Calculated properties

We ran MACE-MPA-0+D3(BJ) (machine-learned potential) on strontium hafnium lead oxide (Sr₂HfPbO₆) in P4/mmm (remark: without LO-TO splitting) and found that its top zone-centre optical mode is 736 1/cm.
When InBN₂ in P3m1 is calculated with MACE-MPA-0 (machine-learned potential) (remark: without LO-TO splitting), the top zone-centre optical mode is 1050 1/cm.
We ran PET-OMAD-S (machine-learned potential) on a two-dimensional crystal of niobium ditelluride (remark: without LO-TO splitting) and found that its top zone-centre optical mode is 254 1/cm.
We ran LDA on AgIn intermetallic in C2/m (ε_biax = +3% in the (001) plane, all other strains zero) (remark: without LO-TO splitting) and found that its top zone-centre optical mode is 151 1/cm.
When cesium thallium chloride (CsTlCl₂) in P3̄m1 (lattice fixed to that of CsTlBr₂) is calculated with PBE (remark: without LO-TO splitting), the top zone-centre optical mode is 118 1/cm.
We ran PBE on TiVW₂ intermetallic in P2/m (remark: without LO-TO splitting) and found that its top zone-centre optical mode is 276 1/cm.
When tin carbide in F4̄3m (lattice fixed to that of WC) is calculated with PET-OMAD-S (machine-learned potential) (remark: without LO-TO splitting), the top zone-centre optical mode is 737 1/cm.
We ran PBEsol on In₂AlAs₂Sb in P3m1 (remark: without LO-TO splitting) and found that its top zone-centre optical mode is 337 1/cm.
When indium monosulfide in P6̄m2 (lattice fixed to that of InSe) is calculated with LDA (remark: without LO-TO splitting), the top zone-centre optical mode is 267 1/cm. As measured, unstrained InS (Pnnm) has a highest zone-centre phonon of 317.6 cm⁻¹ (single crystal, 300 K, Raman scattering).
We ran PBEsol on hcp aluminum (remark: without LO-TO splitting) and found that its top zone-centre optical mode is 302 1/cm.
When rock-salt barium selenide ((001) plane strained biaxially by +0.8%) is calculated with PBE (remark: without LO-TO splitting), the top zone-centre optical mode is 104 1/cm. Experiment gives unstrained BaSe (Fm-3m) a highest zone-centre phonon of 100 cm⁻¹ (infrared reflection TO mode).
We ran PET-OMat-S (machine-learned potential) on In₂AsSb in P4̄m2 (remark: without LO-TO splitting) and found that its top zone-centre optical mode is 185 1/cm.